DFT results

- zinc-blende ZnS (110) (space group #216), film 3.9 angstroms in thickness: HSE06@PBE calculated Eg (direct) 3.939 eV; vs experimental value: bulk ZnS (β, F-43m): band gap 3.54 eV (300 K)
- AlW2 (001) (space group #69), film 13.1 angstroms in thickness: BLYP electron work function 4.80 eV
- In4S5Se (space group C2), (100) surface, 4.9 Å film: SevenNet-l3i5 (machine-learned potential) surface energy per unit area 0.30 J m-2
- NbWMoC3 (010) (space group #38), film 5.9 angstroms in thickness: DFT (PBE) avg. NN distance rNN 2.101 Å, slab thickness between the outermost nuclei 4.369 Å, minimum distance between any two atoms 2.007 Å
- magnesium aluminate (space group #160), Ge_Al center (6-fold site), dopant: Ge, 12.5%: DFT (PBEsol) (remark: doubtful) net spin magnetic moment per cell 0.438 μB, largest on-site spin moment 0.155 μB
- Cu2As (001) (space group #129), film 5.9 angstroms in thickness: LDA (VWN) density of states within about 0.2 eV of the Fermi energy 0.458 states/eV per atom
- Na2BrCl (space group #123): PBE+D3(BJ) calculated Eg 4.64 eV
- PbSnSTe (space group #160), Va_Te^× center, relative to the pure elements, supercell of 28 atoms: DFT (PBEsol) (remark: doubtful) ΔEf 1.47 eV
- Pb2SSe (10-10) (space group #166), film 6.1 angstroms in thickness: DFT (r2SCAN) calculated Eg 0.23 eV; vs experimental value: bulk PbS0.5Se0.5 (alloy, Fm-3m): band gap 0.33 eV (300 K)
- Sn2GeSiO8 (space group I-4), neutral O vacancy (next to 1 Ge), 24-atom cell: BLYP (remark: doubtful) calculated widest band gap in the vicinity of the Fermi level 0.963 eV
- Ti7PtSi8 (space group #6): DFT (PBEsol) density of states within about 0.4 eV of the Fermi energy 0.568 states/eV per atom
- Ga2Al3P2As3 (100) (space group #44), film 6.0 angstroms in thickness: DFT (PBE) surface energy per unit area 0.77 J m-2